DFT results

Hf3Ta3Al6C10 in P3m1, pressurized to 10 GPa / PBE / V/N 11 A^3/atom
ZrMoN2 in R-3m / PET-OMat-S (machine-learned potential) / V/N 11 A^3/atom
Cs4BiTaF12 in P-3m1 / SevenNet-0+D3(BJ) (machine-learned potential) / V/N 22 A^3/atom
alpha-silicon nitride in P31c, -1.2% strain applied along the [0001] axis / GFN1-xTB (tight binding) / V/N 11 A^3/atom; vs measured: unstrained Si3N4 (P31c): volume = 10.49 Å³/atom (diffraction)
ordered GeS0.375Se0.625 in C2/m, pressurized to 1.5 GPa / PBEsol / V/N 20 A^3/atom
BaBeTe2 in P3m1 / PBE / V/N 38 A^3/atom
CoSbO4 in I-4m2, under biaxial strain of -0.8% in the (100) plane / PBEsol / V/N 12 A^3/atom
In6PAs5 in P3m1, under biaxial strain of +1.2% in the (0001) plane / PBEsol / V/N 28 A^3/atom
LaYAl2O6 in R32, +2% strain applied along the [0001] axis / r2SCAN / V/N 11 A^3/atom
Ga2NP in P3m1, pressurized to 2.5 GPa / PBEsol / V/N 15 A^3/atom
Ba2TiSnO6 in P4/mmm, under biaxial strain of +1.5% in the (001) plane / rigid-ion Morse (force field) / V/N 14 A^3/atom
YPtBi (yttrium platinum bismuthide) in F-43m, +1.6% strain applied along the [001] axis / MACE-MPA-0+D3(BJ) (machine-learned potential) / V/N 25 A^3/atom
Zr4PtZn in C2/m, under biaxial strain of -1% in the (001) plane / PW91 / V/N 20 A^3/atom
MoNbCN in Pm / PBE / V/N 11 A^3/atom
Cu2SeSO8 in Amm2 / PBEsol / V/N 11 A^3/atom
YNbO4 (yttrium niobate) in P2/c, P2/c starting geometry / PBEsol / V/N 12 A^3/atom; vs measured: YNbO4 (C2/c): volume = 12.22 Å³/atom (diffraction)